Simulation summary

InAl₃N₃P in #156 was studied in DFT (LDA), where its electronic DOS in a window of about ±0.2 eV centered on the Fermi energy equals 0.079 states/eV per atom. Within DFT-PBEsol, GePb₂Te₃ in #12 (in the GeSn₂Te₃ lattice) (remark: without LO-TO splitting) is found to have a maximum zone-center phonon frequency (no LO-TO splitting) of 150 1/cm. Within DFT-HSE06, CuAuV₂O₆ in #146 is found to have a maximum phonon frequency at Γ (simulation cell) of 832.1 1/cm. SnSi₆C in #6 ((100) plane strained biaxially by -0.75%) was studied in HISS, where its calculated band gap equals 0.0 eV. BaTl2S2Se2 in Cccm was studied in LAK (remark: doubtful: it includes the strain energy of another functional's geometry), where its E_form equals -0.8 eV/atom. AgHg₂AlSe₄ in #121 was studied in DFT-r2SCAN (remark: without LO-TO splitting), where its maximum zone-center phonon frequency (no LO-TO splitting) equals 342 1/cm. Ba3Ta2O8 in R-3m was studied in r2SCAN+D3(BJ)-ATM, where its maximum phonon frequency at Γ (simulation cell) equals 882.9 1/cm. Ti₃NbN in #221 was studied in DFT-r2SCAN, where its a-axis lattice constant equals 4.167 Å, its density ρ equals 5.749 g/cc, its mean distance to the closest neighbouring atom equals 2.256 Å and its average distance between N and its 6 nearest neighbours equals 2.084 Å. GaAl₂As₃ in #156 was studied in PET-OMAD-S+D3(BJ) (machine-learned potential), where its E_form equals -0.3 eV/atom. Within AM05, Na2CdGeS4 in I-4 is found to have a calculated minimum direct energy gap of 2.316 eV. Within SG4, LiYSe₂ in #160 is found to have an E_form of -1.6 eV/atom. Within TM, La₄Pd₃O₈ in #139 (+1.6% (001) biaxial strain, out-of-plane dimension fixed) is found to have an electronic DOS in a window of about ±0.4 eV centered on the Fermi energy of 0.158 states/eV per atom. Within DFT-r2SCAN, ordered Ga₀.₅Al₀.₅As in #166 is found to have an in-plane ρλ product of 10.39 10⁻¹⁶ Ω m² and a ρ × λ parallel to the c axis of 8.794 10⁻¹⁶ Ω m². CrZrCN in #160 was studied in DFT-HSE06 (remark: not the ground state), where its bulk modulus equals 230 GPa. Within DFT-r2SCAN, ZnCd₂SSe₂ in #156 is found to have an electronic DOS in a window of about ±0.2 eV centered on the Fermi energy of 0.130 states/eV per atom. Within DFT (LDA), Ga₂AlPAs₂ in #119 (+1.6% (001) biaxial strain, out-of-plane dimension fixed) is found to have a calculated band gap of 1.0 eV. BaSr2CaTe4 in P2/m (+1% biaxial strain in the (100) plane) was studied in DFT-r2SCAN, where its E(ε) − E(0) equals 1.366 meV per atom and its mean biaxial stress (tension positive) equals 0.569 GPa. Within PET-OMat-S (machine-learned potential), hexagonal FeGe in #191 (-1.2% [11̄00] uniaxial strain) (remark: without LO-TO splitting) is found to have a maximum zone-center phonon frequency (no LO-TO splitting) of 317 1/cm. As measured, unstrained FeGe (cubic B20, P213) has a highest zone-centre phonon of 290 cm⁻¹ (single crystal, far-infrared reflectivity). Within DFT (LDA), BaCu2As2 in P4/nmm (+3.6% shear strain between [001] and [100]) is found to have an electronic DOS in a window of about ±0.2 eV centered on the Fermi energy of 0.369 states/eV per atom, an E(ε) − E(0) of 5.120 meV per atom and a shear stress τ of 2.390 GPa. HfTiNi₂Ge₂ in #160 was studied in DFT-r2SCAN, where its calculated band gap equals 0.7 eV. InAl₂As₃ in #44 was studied in DFT-r2SCAN, where its mean atomic volume equals 25 Å³/atom. Within PET-OMat-S (machine-learned potential), MgPb2Sn3Te6 in C2/m (remark: without LO-TO splitting) is found to have a maximum zone-center phonon frequency (no LO-TO splitting) of 174 1/cm. Within MACE-MPA-0 (machine-learned potential), Hf₂ZrN in #65 (-1.2% [010] uniaxial strain) is found to have a mean atomic volume of 18 Å³/atom. Within DFT-r2SCAN, CdZn₅S₄Se₂ in #156 (under 1 GPa) is found to have an a-axis lattice constant of 3.905 Å, a lattice constant c of 19.28 Å, a density ρ of 4.731 g/cc, a mean distance to the closest neighbouring atom of 2.352 Å, a shortest Se–neighbor distance in the first coordination shell of 2.419 Å and a distance from selenium to the furthest atom in its first coordination sphere of 2.620 Å.